Crystal; Space group; System; Theory; Remark; Result; experiment
calcium ferrite-type CaAl₂O₄; Pnma; -; r2SCAN; -; average volume per atom 9.4 Å3/atom; CaAl2O4 (P21/c): volume = 12.76 Å³/atom (diffraction)
rock-salt CaS; Fm-3m; -; HSE06; -; average volume per atom 23.1 Å3/atom; volume = 23.03 Å³/atom (diffraction)
In₁₁VW₁₂O₄₈; Cmmm; -; r2SCAN+U; -; "D_calc 8.24 g/cm³; energy above the lowest-energy combination of other phases 2 meV/atom"; -
Zr₂₃S₃₂; P1; -; r2SCAN; -; heat of formation -1.81 eV per atom; -
PbIn₂O₅; Cmcm; -; r2SCAN; -; B_0 140 GPa; -
MgFe₂O₄ (magnesium ferrite); Imma; (110) surface; r2SCAN+U+rVV10; may be polar; surface energy σ 1.75 J/m^2; -
Mo₂Si; I4/mcm; -; r2SCAN; -; heat of formation -0.32 eV per atom; -
orthorhombic silicon diarsenide; Pbam; -; r2SCAN+rVV10; -; calculated VBM–CBM gap 1.17 eV; -
(110) Ti₂NbPd surface; Fm3̄m; slab: large; RPBE; -; "RPBE adsorption energy of H -0.85 eV; RPBE adsorption energy of N -2.15 eV; RPBE adsorption energy difference E_ads(H) − E_ads(N) 1.304 eV"; -
Li₂ZnSnTe₄; I4̄2m; -; the study of doping limits (r2SCAN, against HSE06's band edges); -; "n-type doping limit (E_CBM − E_F) 0.24 eV; p-type doping limit relative to the valence band maximum 0.56 eV"; -
CdIn₂Se₄ (cadmium indium selenide); I4̄2m; (101) surface; r2SCAN; -; surface energy σ 0.48 J/m^2; -
Ce₄SnSb₂; I4̄2d; -; r2SCAN+rVV10; -; "maximum local magnetic moment 1.22 μ_B; net magnetization 0.32 T; magnitude of the spin polarisation P at the Fermi energy 98 %; lowest energy among non-FM spin configurations, referenced to FM 27 meV per magnetic atom"; -
BeGa₂S₄; I4̄2m; -; PBEsol; -; B_0 59 GPa; -
Ca₂Au₂Hg; P4/mbm; -; r2SCAN+rVV10; -; net spin moment 0.00 μB per atom; -
(100) orthorhombic La₂CoO₄ surface; Cmce; -; r2SCAN; -; ionization potential 3.93 eV; -
chalcopyrite zinc tin arsenide; -; neutral vacancy on the zinc sublattice; r2SCAN with the RPA's correction; -; zinc vacancy energy E_vac with the random-phase approximation (RPA) correction 2.47 eV; -